{"formula": "WMoS4", "sg": "P-6m2", "xc": "rev-vdW-DF2", "remark": "without LO-TO splitting", "top zone-centre optical mode [cm^-1]": 460}
{"formula": "TiVGe4", "sg": "F222, #22", "case": "+1.6% [100] uniaxial strain", "xc": "DFT (PBE)", "largest Ti–ligand distance in the first coordination shell [Å]": 2.912, "average lateral strain [%]": -0.276}
{"formula": "InGa2AlAs4", "sg": "Cm", "case": "-1.5% uniaxial strain along [001]", "xc": "PET-OMat-S (machine-learned potential)", "V/N [Å³/atom]": 24.9}
{"formula": "AgCuIn", "sg": "Imma", "case": "on the lattice of AgCuHg", "xc": "PW91", "electronic density of states near the Fermi level (within about 0.2 eV) [states/eV per atom]": 0.325}
{"formula": "wurtzite SiGe", "sg": "P63mc, #186", "case": "under 2 GPa", "xc": "DFT (PBEsol)", "V/N [Å³/atom]": 20.7}
{"formula": "HfZrSnO6", "sg": "P3m1", "xc": "PW91", "hole effective mass (harmonic mean over directions) [mₑ]": 0.990}
{"formula": "Pb2ScBiO6", "sg": "P4/mmm, #123", "xc": "DFT (PBE)", "unit cell dimension a [Å]": 4.201, "unit-cell edge length c [Å]": 8.360, "density [g/cm3]": 8.602, "avg. NN distance rNN [Å]": 2.227, "distance from bismuth to the closest atom in its first coordination shell [Å]": 2.082, "largest Bi–ligand distance in the first coordination shell [Å]": 2.101}
{"formula": "AgMnF3", "sg": "Pm-3m, #221", "xc": "MACE-MPA-0 (machine-learned potential)", "remark": "not the ground state", "V/N [Å³/atom]": 14.7}
{"formula": "Li2CuTeS3I", "sg": "Cm", "case": "+1% biaxial strain in the (010) plane", "xc": "DFT (PBE)", "unit cell dimension a [Å]": 8.873, "lattice parameter b [Å]": 7.586, "density [g/cm3]": 3.612, "avg. NN distance rNN [Å]": 2.423, "distance from lithium to the closest atom in its first coordination shell [Å]": 2.518, "largest Li–ligand distance in the first coordination shell [Å]": 2.665}
{"formula": "ZnCdGa4Se8", "sg": "C2", "case": "on the lattice of ZnCdAl4Se8", "xc": "r2SCAN meta-GGA", "avg. NN distance rNN [Å]": 2.437, "average distance from the Ga site to its 4 nearest neighbors [Å]": 2.423}
{"formula": "GeSi2C2Sn", "sg": "P3m1, #156", "xc": "DFT-LDA", "electronic density of states near the Fermi level (within about 0.2 eV) [states/eV per atom]": 0.132}
{"formula": "MnCoPd3Ni3", "sg": "P4mm, #99", "xc": "PET-OMat-S (machine-learned potential)", "V/N [Å³/atom]": 12.9}
{"formula": "NbMoReWS8", "sg": "Pmm2, #25", "xc": "DFT (PBE)", "theoretical energy band gap [eV]": 0.00}
{"formula": "Sr2AlTaO6", "sg": "P4/mmm, #123", "case": "under 2 GPa", "xc": "HSE06@PBE", "theoretical direct gap Eg,dir [eV]": 3.527}
{"formula": "AgSrLaTeO6", "sg": "F-43m, #216", "xc": "SevenNet-0 (machine-learned potential)", "V/N [Å³/atom]": 14.5}
{"formula": "Cd2SnGeO6", "sg": "R3", "xc": "MACE-MPA-0 (machine-learned potential)", "remark": "without LO-TO splitting", "top zone-centre optical mode [cm^-1]": 610}
{"formula": "GeCrTe3", "sg": "R-3, #148", "case": "+2% isotropic strain within the (0001) plane", "xc": "PBE+D3(BJ)", "unit cell dimension a [Å]": 6.956, "unit-cell edge length c [Å]": 19.24, "density [g/cm3]": 6.271, "avg. NN distance rNN [Å]": 2.607, "distance from tellurium to the closest atom in its first coordination shell [Å]": 2.626, "largest Te–ligand distance in the first coordination shell [Å]": 2.755, "experimental value": "unstrained GeCrTe3 (trigonal, R-3): a = 6.827, c = 20.562 Å (293 K), density 6.091 g/cm³ (293 K, calculated from X-ray cell)"}
{"formula": "ZrN", "sg": "P63/mmc", "case": "-2% uniaxial strain along [1-100]", "xc": "DFT (PBE)", "remark": "without LO-TO splitting", "top zone-centre optical mode [cm^-1]": 619}
{"formula": "CrSi2", "sg": "P6422, #181", "xc": "DFT (PBE)", "G_VRH [GPa]": 157.0, "polycrystalline Young's modulus (Hill) [GPa]": 371.8, "elastic stiffness coefficient c11 [GPa]": 403.3, "elastic stiffness coefficient c12 [GPa]": 66.02, "elastic stiffness coefficient c13 [GPa]": 105.1, "experimental value": "shear modulus 147 GPa, Young's modulus 354.6 GPa (single crystal), C11 372.2 GPa (single crystal), C12 45.3 GPa (single crystal), C13 82.6 GPa (single crystal)"}
{"formula": "BaZn2", "sg": "Imma", "xc": "PET-MAD-S 1.6 (machine-learned potential)", "V/N [Å³/atom]": 27.8}
{"formula": "Pb2HfSnO6", "sg": "P4mm", "case": "on the lattice of Pb2TiSnO6", "xc": "DFT (PBEsol)", "CBM effective mass [mₑ]": 0.31}
{"formula": "ZnGeN2", "sg": "R3m, #160", "case": "[11-20], [1-100] shear strain component = +2.25%", "xc": "DFT (PBE)", "avg. NN distance rNN [Å]": 1.888, "distance from zinc to the closest atom in its first coordination shell [Å]": 1.983, "largest Zn–ligand distance in the first coordination shell [Å]": 2.120}
{"formula": "cubic BaTiO3", "case": "-1.5% isotropic strain within the (110) plane", "xc": "DFT (PBE)", "theoretical direct gap Eg,dir [eV]": 1.855, "experimental value": "unstrained BaTiO3 (Pm-3m): band gap 3.41 eV (thermal gap from high-temperature equilibrium conductivity (above 600 C), conductivity minimum vs PO2)"}
{"formula": "Ga2SeS", "sg": "R3m", "xc": "PBE+D3(BJ)", "avg. NN distance rNN [Å]": 2.409, "unit cell dimension a [Å]": 3.682, "average distance from the Ga site to its 4 nearest neighbors [Å]": 2.419}
{"formula": "CoNiSnSi", "sg": "P4mm, #99", "case": "-1% isotropic strain within the (001) plane", "xc": "r2SCAN meta-GGA", "avg. Fermi velocity vF [10⁵ m/s]": 3.603, "elastic strain energy [meV per atom]": 1.689, "average in-plane stress (tensile positive) [GPa]": -1.605}
{"formula": "MnPtSb", "sg": "F-43m, #216", "xc": "HSE06 hybrid DFT", "maximum site-projected spin moment [μ_B]": 4.311, "experimental value": "ordered moment 4.02 μB (half-Heusler, for Mn, spin moment only, XMCD sum rules)"}
{"formula": "LiInIr4O8", "sg": "F-43m", "xc": "DFT (PBE)", "remark": "doubtful", "electronic density of states near the Fermi level (within about 0.4 eV) [states/eV per atom]": 0.318}
{"formula": "Mn2OTe", "sg": "P-6m2", "xc": "DFT (PBEsol)", "remark": "doubtful", "electronic density of states near the Fermi level (within about 0.2 eV) [states/eV per atom]": 0.341}
{"formula": "AlCoPtNi", "sg": "Pmmm, #47", "case": "+2% [001] uniaxial strain", "xc": "PET-OMat-S (machine-learned potential)", "elastic strain energy [meV per atom]": 1.783, "σ (uniaxial, tension positive) [GPa]": 2.191}
{"formula": "InY2AlN4", "sg": "P3m1", "case": "+1% biaxial strain in the (0001) plane", "xc": "DFT (PBE)", "theoretical direct gap Eg,dir [eV]": 1.168}
{"formula": "InGaSe2", "case": "nanosheet, using the InGaS2 cell parameters", "xc": "LAK", "remark": "doubtful", "ionization energy [eV]": 5.61}
{"formula": "CdSiN2", "sg": "P3m1, #156", "case": "using the ZnSiN2 cell parameters", "xc": "r2SCAN0", "theoretical energy band gap [eV]": 2.23}